compound & space group & system & method & remark & electron affinity [eV] & experimental value \\
\hline
monoclinic yttrium niobate(001) surface & P2/c, no. 13 & 10.5 Å thick film & DFT (LDA) & - & 3.87 & - \\
SnCdTe2 & R-3m & (11-20) surface, 4.3 Å film & DFT (LDA) & - & 4.33 & - \\
CdZnO2 & Cm & (010) surface, 8.5 Å film & hybrid DFT (HSE06) & - & 4.59 & - \\
monoclinic Cd$_2$ZnMg$_3$Te$_6$(010) surface & Cm, no. 8 & 13.6 Å thick film & HSE06@PBE & - & 3.45 & - \\
Ga$_2$In$_2$TeSe$_3$ & - & free-standing 2D crystal & DFT-PBE & doubtful & 3.97 & - \\
tetragonal ScYN$_2$(110) surface & P4/mmm, no. 123 & 9.5 Å thick film & DFT (LDA) & - & 3.45 & - \\
tetragonal titanium orthosilicate(110) surface & I4$_1$md, no. 109 & 8.8 Å thick film & revPBE & - & 5.20 & - \\
(010) Al1 Ga1 In3 P5 surface & #8 & 6.0 Å thin film & HSE06@PBE & - & 4.60 & - \\
CdHgSSe & P3m1 & (11-20) surface, 4.3 Å film & HSEsol & - & 3.78 & - \\
tetragonal zirconium germanate(001) surface & I4$_1$/a, no. 88 & 8.0 Å thick film & DFT-PBE & - & 3.85 & - \\
trigonal C$_2$Si(11$\bar{2}$0) surface & P3m1, no. 156 & 8.8 Å thick film & WC & - & 4.86 & - \\
tetragonal SnSi$_2$Ge$_3$(100) surface & I$\bar{4}$m2, no. 119 & H-terminated 4.1 Å slab & HSEsol & - & 3.08 & - \\
beta-magnesium silicide(110) surface & - & 11.2 Å thick film & hybrid DFT (HSE06) & - & 3.42 & - \\
As & - & Te substituting for As in a sheet, 1 in 32 & hybrid DFT (HSE06) & - & 3.83 & - \\
cubic PdTiSi(110) surface & F$\bar{4}$3m, no. 216 & 4.1 Å thick film & HSE03 & doubtful: the step to a band edge, which was taken from another method's bands, may not hold here & 3.78 & - \\
β-gallium oxide(100) surface & C2/m, no. 12 & 17.9 Å thick film & RPBE & - & 4.51 & electron affinity = 4 eV (single crystal, (100) face, photoemission spectroscopy) \\
tungsten disulfide & - & neutral W vacancy in a sheet, supercell of 36 atoms & HSEsol & - & 5.30 & - \\
MoSe2 & - & sheet & DFT (r2SCAN) & - & 4.04 & - \\
wurtzite cadmium sulfide(10$\bar{1}$0) surface & P6$_3$mc, no. 186 & 18.1 Å thick film & DFT (r2SCAN) & - & 4.54 & CdS (P63mc): electron affinity = 4.5 eV \\
monoclinic Cu$_3$In$_2$YO$_6$(010) surface & C2/m, no. 12 & 15.2 Å thick film & DFT-PBEsol & - & 3.77 & - \\
tetragonal TiLaKO$_4$(100) surface & P4/nmm, no. 129 & 9.5 Å thick film & DFT-PBEsol & - & 2.00 & - \\
ordered HfSe$_{0.5}$S$_{0.5}$Te & - & 2D sheet & LAK & doubtful & 4.59 & - \\
delta-GaSe & P63mc & sheet, 3 layers & PBE+D4 & - & 3.96 & GaSe (phase not stated): electron affinity = 3.35 eV \\
BaCu2S2 & I4/mmm & (100) surface, 3.9 Å film & rev-vdW-DF2 & - & 2.35 & - \\
BiSb$_3$Te$_6$ & - & free-standing 2D crystal & PBE+D3(BJ) & - & 3.92 & - \\
WSSe & - & neutral Se vacancy in a sheet, supercell of 36 atoms & DFT (r2SCAN) & doubtful & 3.98 & - \\
Mg3SSe2 & P3m1 & (11-20) surface, 6.2 Å film & rSCAN & - & 3.01 & - \\
w-BN & P63mc & (11-20) surface, 8.9 Å film & HSE06@PBE & - & 2.22 & BN (cubic, F-43m): electron affinity = -0.3 eV \\
orthorhombic GeSiO$_4$(010) surface & Cmmm, no. 65 & 15.3 Å thick film & PBE+D3(BJ) & - & 5.33 & - \\
orthorhombic AlGaInAs$_3$(010) surface & Imm2, no. 44 & 8.2 Å thick film & PBE+rVV10L & - & 4.06 & - \\
tetragonal In$_2$Sc$_3$N$_5$(110) surface & I4/mmm, no. 139 & 9.1 Å thick film & vdW-DF-C09 & - & 3.33 & - \\
rock-salt PbSe & Fm-3m & (110) surface, 8.8 Å film & rSCAN & - & 3.55 & PbSe (Fm-3m): electron affinity = 4.2 eV \\